DFT results

Within DFT-LDA, the (11$\bar{2}$0) facet of CuPt-ordered Ga$_{2}$AsSb (4.2 Å film) is found to have a computed band gap of 1.16 eV. Experiment gives bulk GaAs0.5Sb0.5 (alloy, F-43m) a band gap of 0.81 eV. An isolated sheet of Y$_{2}$BNBr$_{2}$ [Cm, no. 8] (1 layer) was studied in DFT-LDA (remark: doubtful), where its work function equals 4.95 eV. A sheet of InGaSe2 [Cm] (2 layers) was studied in r2SCAN meta-GGA (remark: doubtful), where its ionization energy equals 5.79 eV. Within PBE+D3(BJ), an isolated sheet of WMoTe$_{4}$ [Cm, no. 8] (1 layer) is found to have an electron affinity of 3.58 eV. Te substituting for Se in Mo2S3Se [Pmm2] (1 in 4) was studied in PBE+D3(BJ), where its computed widest gap near the Fermi level equals 0.717 eV and its computed gap between filled and empty levels equals 0.717 eV. As measured, Mo2S3Se (alloy, P63/mmc) has an optical gap of 1.79 eV (1 layer, photoluminescence). Within DFT (PBEsol), titanium on the aluminum site in rhombohedral BiAlO$_{3}$ (1 in 8) is found to have a substitution energy of 0.77 eV. Within DFT (PBEsol), the (110) surface of Mn2CoNi [P4/mmm] (8.1 Å film) is found to have a surface energy of 2.45 J/m2. Within SCAN, a thin film exposing the (110) face of CdO (cadmium monoxide) (about 14 Å thick) is found to have a computed smallest direct gap of 0.456 eV.